Computed values

Al3P2Sb [P3m1] was studied in DFT-PBEsol, where its elastic constant C33 equals 142.8 GPa, its elastic constant C44 equals 32.13 GPa, its Poisson's ratio (Hill average) equals 0.282, its Vickers hardness (empirical estimate) equals 5.448 GPa, its longitudinal speed of sound in a polycrystal equals 6.128 km/s and its transverse speed of sound in a polycrystal equals 3.377 km/s.

Within DFT-PBEsol, rhombohedral ordered PbS₀.₅Se₀.₅ [R3̄m, rhombohedral] is found to have an elastic constant C33 of 81.14 GPa, an elastic constant C44 of 49.33 GPa, a Poisson's ratio (Hill average) of 0.266, a longitudinal speed of sound in a polycrystal of 3.494 km/s, a transverse speed of sound in a polycrystal of 1.974 km/s and an elastic Debye temperature of 217.8 K.

Within r2SCAN+D3(BJ), rhombohedral ordered In₀.₅Ga₀.₅S [R3m, rhombohedral] is found to have an elastic constant C33 of 56.86 GPa, an elastic constant C44 of 13.24 GPa and a Poisson's ratio (Hill average) of 0.247.

Within BLYP, tetragonal PbSiSn₂ [P4̄m2, tetragonal] is found to have an elastic constant C33 of 48.42 GPa, an elastic constant C44 of 23.14 GPa, a Poisson's ratio (Hill average) of 0.256, a longitudinal speed of sound in a polycrystal of 3.208 km/s, a transverse speed of sound in a polycrystal of 1.836 km/s and an elastic Debye temperature of 182.7 K.

Within DFT-PBEsol, AlB2-type TiB2 [P6/mmm] is found to have an elastic constant C33 of 473.0 GPa, an elastic constant C44 of 275.4 GPa, a Poisson's ratio (Hill average) of 0.121, a longitudinal speed of sound in a polycrystal of 11.67 km/s, a transverse speed of sound in a polycrystal of 7.665 km/s and an elastic Debye temperature of 1230 K. When it is measured, the C33 is 454.5 GPa (single crystal, 300 K, rectangular parallelepiped resonance), the C44 is 263.2 GPa (single crystal, 300 K, rectangular parallelepiped resonance), the Poisson's ratio is 0.111 (single crystal, 300 K, rectangular parallelepiped resonance), the longitudinal speed of sound is 11000 m/s (ceramic, hot-pressed armor-grade), the transverse speed of sound is 7431 m/s (ceramic) and the Debye temperature is 820 K (calorimetric, low temperature, acoustic modes only convention, low-temperature heat capacity).

2H-tungsten(IV) selenide was studied in rev-vdW-DF2, where its elastic constant C33 equals 50.00 GPa, its elastic constant C44 equals 17.19 GPa and its Poisson's ratio (Hill average) equals 0.202. Experiment gives WSe2 (2H, P63/mmc) a C33 of 52.1 GPa (few layers, 300 K, Raman spectroscopy with linear chain analysis) and a C44 of 18.6 GPa (few layers, 300 K, Raman spectroscopy with linear chain analysis).

trigonal AlGaInSb₃ [P3m1, trigonal] was studied in DFT-r2SCAN, where its elastic constant C33 equals 97.94 GPa, its elastic constant C44 equals 25.44 GPa, its Poisson's ratio (Hill average) equals 0.264, its Vickers hardness (empirical estimate) equals 4.255 GPa, its longitudinal speed of sound in a polycrystal equals 4.144 km/s and its transverse speed of sound in a polycrystal equals 2.345 km/s.

hexagonal NbSe₈W₃ [P6̄m2, hexagonal] was studied in rVV10, where its elastic constant C33 equals 57.58 GPa, its elastic constant C44 equals 12.52 GPa and its Poisson's ratio (Hill average) equals 0.251.

Within PW91, ScV2N2Br [P-6m2] is found to have an elastic constant C33 of 374.1 GPa, an elastic constant C44 of 22.21 GPa, a Poisson's ratio (Hill average) of 0.323, a longitudinal speed of sound in a polycrystal of 6.500 km/s, a transverse speed of sound in a polycrystal of 3.321 km/s and an elastic Debye temperature of 468.6 K.

trigonal Ge₂Se₃Sn [P3m1, trigonal] was studied in DFT (LDA), where its elastic constant C33 equals 58.26 GPa, its elastic constant C44 equals 42.97 GPa, its Poisson's ratio (Hill average) equals 0.237, its longitudinal speed of sound in a polycrystal equals 3.945 km/s, its transverse speed of sound in a polycrystal equals 2.316 km/s and its elastic Debye temperature equals 269.4 K.

Within DFT (LDA), rutile-type silicon(IV) oxide is found to have an elastic constant C33 of 742.1 GPa, an elastic constant C44 of 251.9 GPa, a Poisson's ratio (Hill average) of 0.215, a longitudinal speed of sound in a polycrystal of 11.86 km/s, a transverse speed of sound in a polycrystal of 7.142 km/s and an elastic Debye temperature of 1190 K. In experiments on SiO2 (P42/mnm), the C33 is 776 GPa (stishovite (rutile structure), 298 K), the C44 is 258 GPa (single crystal, Brillouin scattering), the Poisson's ratio is 0.217 (stishovite, 298 K, isotropic aggregate average from single-crystal elastic constants), the longitudinal speed of sound is 11.7 km/s (stishovite, 298 K, isotropic average from elastic moduli), the transverse speed of sound is 7.174 km/s (polycrystal, ultrasonic) and the Debye temperature is 1217 K (stishovite, from elastic constants, from room-temperature mean sound velocity).

Within PBE+D3(BJ), tetragonal CaHMgN [I4₁md, tetragonal] is found to have an elastic constant C33 of 102.8 GPa, an elastic constant C44 of 55.87 GPa, a Poisson's ratio (Hill average) of 0.180, a longitudinal speed of sound in a polycrystal of 7.721 km/s, a transverse speed of sound in a polycrystal of 4.821 km/s and an elastic Debye temperature of 672.6 K.

Within DFT (LDA), hexagonal tripotassium phosphide [P6₃/mmc, hexagonal] is found to have an elastic constant C33 of 44.68 GPa, an elastic constant C44 of 7.05 GPa, a Poisson's ratio (Hill average) of 0.292, a longitudinal speed of sound in a polycrystal of 4.132 km/s, a transverse speed of sound in a polycrystal of 2.239 km/s and an elastic Debye temperature of 235.0 K.

Within PBE+D3(BJ), rhombohedral bismuth sulphide [R3̄m, rhombohedral] is found to have an elastic constant C33 of 41.25 GPa, an elastic constant C44 of 24.00 GPa and a Poisson's ratio (Hill average) of 0.238.

rhombohedral BiSbSe₂Te [R3m, rhombohedral] was studied in optB88-vdW, where its elastic constant C33 equals 40.18 GPa and its elastic constant C44 equals 22.89 GPa.

GaPO4 [I-4] was studied in DFT-PBEsol, where its elastic constant C33 equals 54.42 GPa, its elastic constant C44 equals 17.80 GPa, its Poisson's ratio (Hill average) equals 0.190, its longitudinal speed of sound in a polycrystal equals 3.996 km/s, its transverse speed of sound in a polycrystal equals 2.472 km/s and its elastic Debye temperature equals 328.6 K.